First-principles data

[r²SCAN] Hf15 O32 Si1 in No. 1: magnetic moment = 0.00 μ_B/atom
[r²SCAN] Fe1 Si7 Zr16 in No. 97: magnetic moment = 0.05 μ_B/atom
[r²SCAN] Ag1 Al1 Cd1 Te3 in No. 9: magnetic moment = 0.00 μ_B/atom
[HSE06] Cu2 S2 Se2 Si1 Zn1 in No. 7: magnetic moment = 0.00 μ_B/atom
[r²SCAN] Cr1 Cu3 P12 Si8 in No. 1: magnetic moment = 0.00 μ_B/atom
[r²SCAN+U] Cu2 O7 Sr4 in No. 14: magnetic moment = 0.00 μ_B/atom
[r²SCAN] La1 Mn1 Si2 in No. 63: magnetic moment = 0.00 μ_B/atom; vs lab value: net moment 0.45 μB/atom (extrapolated to infinite field, at 4.2 K, by magnetic measurements, on a polycrystal)
[r²SCAN] Al3 C1 Nb5 in No. 193: magnetic moment = 0.00 μ_B/atom
[r²SCANh] Ca3 N1 Tl1 in No. 221: magnetic moment = 0.00 μ_B/atom
[r²SCAN] Zn15PdO16 in P1 (remark: the magnetic order is undecided): magnetic moment = 0.06 μ_B/atom
[r²SCAN+rVV10] Eu2 P3 Zn2 in No. 12: magnetic moment = 1.99 μ_B/atom
[r²SCAN] Ga2 La1 Pt1 in No. 63: magnetic moment = 0.00 μ_B/atom
[r²SCAN] K2 O8 Rb1 Sm1 V2 in No. 164 (remark: 4f moments left out): magnetic moment = 0.00 μ_B/atom
[r²SCAN] Al1 Co2 V1 in No. 225: magnetic moment = 0.50 μ_B/atom; vs lab value: saturation moment per atom 0.4875 μB
[HSEsol] Ba1 O6 Ta2 in No. 55: magnetic moment = 0.00 μ_B/atom
[HSE06+D3] F48 Mo7 Nb1 in No. 71 (remark: the magnetic order is undecided): magnetic moment = 0.02 μ_B/atom